First-principles data

Formula; Space group; Case; Theory; Remark; Average volume per atom [Å³ per atom]; experiment
In3AlN4; Pm; (100) in-plane biaxial strain of -1.5%; GGA-PBEsol; -; 14; -
NbNiAl2; I-4m2; +1% strain applied along the [100] axis; revTPSS; -; 15; -
AgInV2O6; P4/mmm; external pressure of 8 GPa; GGA-PBEsol; -; 10; -
wurtzite cadmium sulfide; P63mc; -; PBEsol+D3(BJ); -; 24; volume = 25.12 Å³/atom (diffraction)
Ba4BiSb; I4mm; (001) in-plane biaxial strain of -0.8%; DFT-LDA; -; 40; -
SrInGe; Pnma; +3% strain applied along the [100] axis; GGA-PBE; -; 29; -
WRu; P4/mmm; -; DFT-LDA; -; 14; -
Ge7Sn; P3m1; -; GGA-PBEsol; -; 24; -
WCrO4; P-421m; -; PET-OMat-S (machine-learned potential); doubtful: it relaxed to a cell whose proportions differ from the given one's by over 8%; 11; -
Cs2SiF6; Fm-3m; -; GGA-PBEsol; -; 19; volume = 19.52 Å³/atom (diffraction)
PtNi3GeSi3; Pm; +1% strain applied along the [100] axis; GGA-PBEsol; -; 13; -
Bi2FeAlO6; P4/mmm; external pressure of 3 GPa; GGA-PBEsol; -; 11; -
PtAl4; Ccce; -; revTPSS; -; 17; -
Au7Cu3; C2; (100) in-plane biaxial strain of +1.5%; GGA-PBE; -; 17; -
MgCd4O5; R3m; -; MACE-MPA-0 (machine-learned potential); -; 16; -
WMoS2Se2; Pm; -; PBE+D3(BJ); -; 19; -
SiSn; P3m1; -1.5% biaxial strain in the (0001) plane; SevenNet-l3i5 (machine-learned potential); -; 28; -
niobium oxide arsenate; P4/nmm; -2% strain applied along the [110] axis; GGA-PBE; -; 14; -
NaLiNi2O4; C2/m; (001) in-plane biaxial strain of -2%; PET-OMat-S (machine-learned potential); -; 9; -
Ru2Co3Ni5; P-6m2; -; SevenNet-0 (machine-learned potential); -; 12; -
η-Cu2In; P63/mmc; external pressure of 6 GPa; GGA-PBE; -; 15; -
Cs2Pb2Cl3I3; P-4m2; -; GGA-PBE; -; 46; -
CuAu-ordered Ga2PAs; P-4m2; -; DFT-LDA; -; 21; -
LiPdGa2; Fm-3m; at 5 GPa; r2SCAN meta-GGA; -; 14; LiPdGa2 (Fm-3m) at ambient pressure: volume = 13.87 Å³/atom (diffraction)
Ca2MgZn3O6; R3; -2% biaxial strain in the (0001) plane; SevenNet-0 (machine-learned potential); -; 14; -
Hg2ZnSe3; I-4m2; -; Stillinger-Weber (force field); -; 26; -
InGa3Al3P7; Cm; -; PET-OMAD-S (machine-learned potential); -; 21; -
LaAgO3; Pm-3m; external pressure of 15 GPa; GGA-PBE; -; 13; -
stannite Cu2HgSnSe4; I-42m; -; r2SCAN meta-GGA; -; 25; volume = 24.25 Å³/atom (diffraction)
α-cristobalite germanium dioxide; P41212; -; LAK; doubtful: the cell may not be fully relaxed; 15; GeO2 (P42/mnm): volume = 9.22 Å³/atom (diffraction)
lithium iron phosphate; R-3; -; GGA-PBE; not the ground state; 12; LiFePO4 (Pnma): volume = 10.40 Å³/atom (293 K, diffraction)
BaCaNI; Pmm2; -; GGA-PBE; -; 34; -